Calculated properties

Cd1 N2 Si1 (space group R3m) ((0001) biaxial strain, ε∥ = +1%, ε⊥ = 0) was studied in PET-MAD-S 1.6 (machine-learned potential) (remark: without LO-TO splitting), where its ω_max(Γ) equals 1055 cm-1.

ordered In0.6Ga0.4P0.6As0.4 (space group R3m) (4 GPa) was studied in PBEsol (remark: without LO-TO splitting), where its ω_max(Γ) equals 357 cm-1.

Within PBEsol, ordered Na2S0.5Se0.5 (space group P4/mmm) (remark: without LO-TO splitting) is found to have an ω_max(Γ) of 239 cm-1.

Within MACE-MPA-0+D3(BJ) (machine-learned potential), ZrSiS (space group P4/nmm) (-1.2% biaxial strain in the (001) plane) (remark: without LO-TO splitting) is found to have an ω_max(Γ) of 364 cm-1. Experiment gives unstrained ZrSiS (tetragonal PbFCl-type, P4/nmm) a highest zone-centre phonon of 347 cm⁻¹ (single crystal, 300 K, Raman spectroscopy).

Zn2HgS2Te (space group P3m1) was studied in PBEsol (remark: without LO-TO splitting), where its ω_max(Γ) equals 308 cm-1.

Within PBE, ordered Sn0.5Ge0.5S (space group P4/mmm) (remark: without LO-TO splitting) is found to have an ω_max(Γ) of 153 cm-1.

N6 Ta5 W1 (space group P-31m) was studied in SevenNet-l3i5 (machine-learned potential) (remark: without LO-TO splitting), where its ω_max(Γ) equals 658 cm-1.

Within PBE, Ga1 La2 O6 Sc1 (space group P4/mmm) (remark: without LO-TO splitting) is found to have an ω_max(Γ) of 714 cm-1.

B6 Cr2 Y1 (space group Immm) was studied in SevenNet-l3i5 (machine-learned potential) (remark: without LO-TO splitting), where its ω_max(Γ) equals 975 cm-1.

ordered In0.5Ga0.5P0.5As0.5 (space group P3m1) ((0001) biaxial strain, ε∥ = +2.4%, ε⊥ = 0) was studied in GFN1-xTB (tight binding) (remark: without LO-TO splitting), where its ω_max(Γ) equals 304 cm-1.

Within PET-MAD-S 1.6+D3(BJ) (machine-learned potential), B1 ZnO (ε_biax = +1% in the (001) plane) (remark: without LO-TO splitting) is found to have an ω_max(Γ) of 307 cm-1. Experimentally, unstrained ZnO (P63mc) has a highest zone-centre phonon of 551.7 cm⁻¹ (single crystal, 10 K, inelastic neutron scattering).

vacancy-ordered double perovskite Cs2SnCl6 (space group Fm-3m) was studied in r2SCAN (remark: without LO-TO splitting), where its ω_max(Γ) equals 299 cm-1. Measurements on Cs2SnCl6 (Fm-3m) find a highest zone-centre phonon of 308 cm⁻¹ (vacancy-ordered double perovskite, powder, Raman spectroscopy).

Ag2 Mg1 (space group Immm) (ε = -2.25% along [001], all other strain components zero) was studied in r2SCAN (remark: without LO-TO splitting), where its ω_max(Γ) equals 235 cm-1.

Fe1 Pt2 (space group I4/mmm) was studied in r2SCAN (remark: without LO-TO splitting), where its ω_max(Γ) equals 263 cm-1.

Within PBEsol, Al3 N7 Sc4 (space group C2/m) (remark: without LO-TO splitting) is found to have an ω_max(Γ) of 744 cm-1.

Ir1 Pd2 Pt1 Si4 (space group Pm) was studied in MACE-MPA-0 (machine-learned potential) (remark: without LO-TO splitting), where its ω_max(Γ) equals 364 cm-1.

Mg3 P2 (space group P-3m1) was studied in PW91 (remark: without LO-TO splitting), where its ω_max(Γ) equals 334 cm-1.

zinc-blende InP (ε_biax = +2% in the (001) plane) was studied in PBE+D3(BJ) (remark: without LO-TO splitting), where its ω_max(Γ) equals 293 cm-1. Experiment gives unstrained InP (zinc blende (B3), F-43m) a highest zone-centre phonon of 306.9 cm⁻¹ (confocal micro-Raman).

2H-WSe2 (space group P63/mmc) ((0001) biaxial strain, ε∥ = +1.6%, ε⊥ = 0) was studied in PBE+D3(BJ) (remark: without LO-TO splitting), where its ω_max(Γ) equals 301 cm-1. When unstrained WSe2 (P63/mmc) is measured, the highest zone-centre phonon is 310 cm⁻¹ (resonant Raman scattering).

Ca1 O6 Pb1 Zr2 (space group Cmmm) was studied in PBE (remark: without LO-TO splitting), where its ω_max(Γ) equals 727 cm-1.

Within MACE-MPA-0 (machine-learned potential), Zn2SiGeAs4 (space group Pc) (remark: without LO-TO splitting) is found to have an ω_max(Γ) of 362 cm-1.

hexagonal GeO2 was studied in PBEsol (remark: without LO-TO splitting), where its ω_max(Γ) equals 902 cm-1. When GeO2 (P3221) is measured, the highest zone-centre phonon is 960 cm⁻¹ (Raman).

rock-salt VN (space group Fm-3m) was studied in SevenNet-l3i5 (machine-learned potential) (remark: without LO-TO splitting), where its ω_max(Γ) equals 111 cm-1.

Mo1 Na1 S3 (space group Pm-3m) was studied in LDA (remark: without LO-TO splitting), where its ω_max(Γ) equals 374 cm-1.